[r2SCAN] BaCo2AsPO8 (R3, #146) (remark: doubtful: the cell may not be fully relaxed): average volume per atom = 12 Å³/atom
[PBE+D3] rutile ZnF2 (P42/mnm), -1.5% uniaxial strain along [001]: average volume per atom = 12 Å³/atom [experiment: unstrained ZnF2 (P42/mnm): volume = 11.55 Å³/atom (diffraction)]
[PBE] ordered SnS1.5Se0.5, free-standing 2D crystal (remark: doubtful): conduction band minimum below the vacuum level = 5.5 eV
[PBEsol] GeBiSbTe4 (R3m, #160), biaxially strained by -1% in the (0001) plane: average volume per atom = 30 Å³/atom